Si4GeSn3 (#25), 1 GPa by PBEsol (remark: without LO-TO splitting) → top zone-centre optical mode 435 1/cm
CdZnTe2 (#25), (001)-plane biaxial strain: +2% by RS-DDH → computed band gap 1.60 eV
ScKS2 (#166) by HSE06 → atomic volume 23.1 Å³ per atom [experimental value: volume = 22.76 Å³/atom (292 K, diffraction)]
L10 AgPd, superlattice period 1 + 1 by HSE12s → density of electronic states g(E) within roughly 0.4 eV on either side of the Fermi level 0.288 states/eV per atom